First-principles data

compound, symmetry, system, method, remark, result, experiment
Ta4FeRh, -, "(101) slab, thickness ≈ 8 Å", SG4, -, density of states N(E) averaged over approximately EF ± 0.2 eV 1.143 states/eV per atom, -
TiV2C2, Immm, "(010) surface, 6.0 Å film", r²SCAN, -, density of states N(E) averaged over approximately EF ± 0.2 eV 0.667 states/eV per atom, -
LaRhNiSnSb, P4/nmm, -, PBEsol, doubtful, density of states N(E) averaged over approximately EF ± 0.2 eV 0.639 states/eV per atom, -
cubic W (tungsten), "Pm-3n, No. 223", "(110) surface plane, 11.6 Å thick film", HSE03, -, density of states N(E) averaged over approximately EF ± 0.2 eV 0.712 states/eV per atom, -
rhombohedral CaCu2Si, "R-3m, No. 166", "(10-10) surface plane, 3.5 Å thick film", SCAN+rVV10, -, density of states N(E) averaged over approximately EF ± 0.2 eV 0.322 states/eV per atom, -
tetragonal CaLa2Pt2, "P4/mbm, No. 127", "(101) surface plane, 14.4 Å thick film", r²SCAN+SOC, -, density of states N(E) averaged over approximately EF ± 0.2 eV 0.829 states/eV per atom, -
Sr2AgAl, P21/m, "(010) surface, 11.6 Å film", HSE06, -, density of states N(E) averaged over approximately EF ± 0.2 eV 0.487 states/eV per atom, -
RhIr2Te6, C2/m, "(110) surface, 7.9 Å film", PBEsol, -, density of states N(E) averaged over approximately EF ± 0.2 eV 0.657 states/eV per atom, -
NiSi, P4/mmm, "(101) surface, 10.1 Å film", PBEsol, -, density of states N(E) averaged over approximately EF ± 0.2 eV 0.402 states/eV per atom, -
orthorhombic Y6Rh5Cu, "Cmmm, No. 65", "(010) surface plane, 21.5 Å thick film", LDA, -, density of states N(E) averaged over approximately EF ± 0.2 eV 0.562 states/eV per atom, -
rhombohedral Rh2NiAl4, "R-3m, No. 166", -, TM, -, density of states N(E) averaged over approximately EF ± 0.2 eV 0.292 states/eV per atom, -
tetragonal YPd2Ge2, "I4/mmm, No. 139", "(100) surface plane, 6.3 Å thick film", optB88-vdW, -, density of states N(E) averaged over approximately EF ± 0.2 eV 0.794 states/eV per atom, -
trigonal PdAuSb2, "P-3m1, No. 164", -, r²SCAN, -, density of states N(E) averaged over approximately EF ± 0.2 eV 0.395 states/eV per atom; ⟨vF⟩ 7.930 10⁵ m/s, -
CoTi2Si2, P4/mbm, "(100) surface, 5.9 Å film", HSEsol, -, density of states N(E) averaged over approximately EF ± 0.2 eV 0.561 states/eV per atom, -
RhCo4, R-3m, "(10-11) surface, 8.8 Å film", r²SCAN, -, density of states N(E) averaged over approximately EF ± 0.2 eV 0.914 states/eV per atom; spin polarization near the Fermi level -59.92 %; max. atomic spin moment ms 2.091 Bohr magnetons, -
Hf3Te2, I4/mmm, "sheet, 2 layers", rVV10, -, density of states N(E) averaged over approximately EF ± 0.2 eV 0.544 states/eV per atom, -
trigonal CoAuAgSn2, "P3m1, No. 156", "(11-20) surface plane, 4.3 Å thick film", r²SCAN, -, density of states N(E) averaged over approximately EF ± 0.2 eV 0.404 states/eV per atom; max. atomic spin moment ms 1.760 Bohr magnetons, -
orthorhombic HfCo6Ga5, "Cmmm, No. 65", "(010) surface plane, 6.1 Å thick film", HISS, -, density of states N(E) averaged over approximately EF ± 0.2 eV 0.194 states/eV per atom; spin polarization near the Fermi level -8.70 %; max. atomic spin moment ms 1.893 Bohr magnetons, -
V3Mo, -, "(100) slab, ~9 Å thick ({100} of the parent cubic lattice), outermost V replaced by Ta", r²SCAN, -, density of states N(E) averaged over approximately EF ± 0.2 eV 1.113 states/eV per atom, -
orthorhombic Au3Al2, "Pnma, No. 62", "(100) surface plane, 11.9 Å thick film", HSEsol, -, density of states N(E) averaged over approximately EF ± 0.2 eV 0.280 states/eV per atom, -
tetragonal RuRh4Al5, "P4/mmm, No. 123", "(101) surface plane, 5.8 Å thick film", HSE06, -, density of states N(E) averaged over approximately EF ± 0.2 eV 0.351 states/eV per atom, -
hexagonal MnRhAs, "P6_3mc, No. 186", -, HSE06, -, density of states N(E) averaged over approximately EF ± 0.2 eV 0.306 states/eV per atom; spin polarization near the Fermi level 13.34 %; max. atomic spin moment ms 4.106 Bohr magnetons, "MnRhAs (P-62m): ordered moment = 3.55 μB (for Mn, roughly, at 6 K, by neutron diffraction)"
LaHg2, -, "(11-20) slab, thickness ≈ 8 Å", PBEsol, -, density of states N(E) averaged over approximately EF ± 0.2 eV 0.996 states/eV per atom, -
orthorhombic Ni3CuAl2, "Cmmm, No. 65", "(100) surface plane, 5.2 Å thick film", HSE12s, -, density of states N(E) averaged over approximately EF ± 0.2 eV 0.405 states/eV per atom, -